First-principles data

| formula | space group | case | observed | functional | remark | calculated min. direct gap [eV] |
|---|---|---|---|---|---|---|
| rubidium calcium hafnium selenide Rb$_{2}$CaHfSe$_{4}$ | C2/m | [100] axis strained uniaxially by +1.2% | - | HSE06@PBE | - | 1.989 |
| wurtzite MgS | P63mc | started as wurtzite | - | HSE06 | - | 4.545 |
| SnZnPAs | I2$_{1}$2$_{1}$2$_{1}$ | - | - | HSE06@PBE | - | 0.829 |
| LaYSc2O6 | P4/mmm | - | - | HSEsol | - | 4.004 |
| scandium aluminum nitride Sc$_{6}$AlN$_{7}$ | C2/m | - | - | LDA | doubtful: the gap is so narrow that the bands may be crossed or inverted | 0.648 |
| ordered Hf$_{0.5}$Zr$_{0.5}$O$_{2}$ | Pmn2$_{1}$ | under 2 GPa | - | GGA-PBEsol | - | 3.710 |
| tin dioxide | P3$_{2}$21 | - | SnO2 (P42/mnm): band gap 3.5 eV (n-type electrode) | GW (G₀W₀@PBEsol) | - | 3.306 |
| silver aluminum telluride | I$\bar{4}$2d | +0.8% (001) biaxial strain | unstrained AgAlTe2 (chalcopyrite, I-42d): band gap 2.35 eV | HSE06@PBE | - | 1.827 |
| ordered PtS$_{1.25}$Se$_{0.75}$ | Cm | - | - | HSE06@PBE | - | 1.513 |
| NaSrP | P-62m | - | - | HSE06@PBE | - | 1.995 |
| yttrium scandium aluminum nitride YScAlN$_{3}$ | P3m1 | - | - | WC | - | 1.419 |
| bixbyite gallium oxide | - | - | Ga2O3 (β, C2/m): smallest direct gap 4.9 eV (ARPES) | HSE06@PBE | - | 4.293 |
| AlNbO4 | Imm2 | +1% biaxial strain in the (001) plane | - | LDA | - | 3.631 |
| HfSiC2 | R3m | at 6 GPa | - | HSE06@PBE | - | 2.092 |
| α-quartz silica | - | under 10 GPa | SiO2 (P42/mnm) at ambient pressure: optical gap 8.75 eV (single crystal, 290 K, optical absorption threshold) | HSE06@PBE | - | 8.308 |
| CaPbZrTiO6 | Pm | - | - | GGA-PBE | - | 2.952 |
| RbLaS2 | R-3m | - | - | HSE06@PBE | - | 3.819 |
| potassium magnesium fluoride fluoroperovskite | - | - | - | HSE06@PBE | - | 9.474 |
| orthorhombic SiSe2 | Ibam | +1.5% biaxial strain in the (001) plane | - | HSE06@PBE | - | 2.913 |
| wurtzite gallium nitride | - | +3.6% (0001) biaxial strain | unstrained GaN (P63mc): band gap 3.3 eV (0 K, direct) | GGA-PBEsol | - | 1.399 |
| Al$_{6}$P$_{5}$As | P3m1 | ε$_{biax}$ = +2% in the (0001) plane, all other strains zero | - | r²SCAN | - | 2.612 |
| NaBiSeTe | P3m1 | - | - | mBJ | - | 1.131 |
| ordered MoSe$_{0.25}$Te$_{1.75}$ | P3m1 | - | - | HSE06@PBE | - | 1.069 |
| magnesium niobate | P4$_{2}$/mnm | - | MgNb2O6 (Pbcn): optical gap 4.2 eV (single crystal, 15 K, optical absorption edge) | HSE06@PBE | - | 4.057 |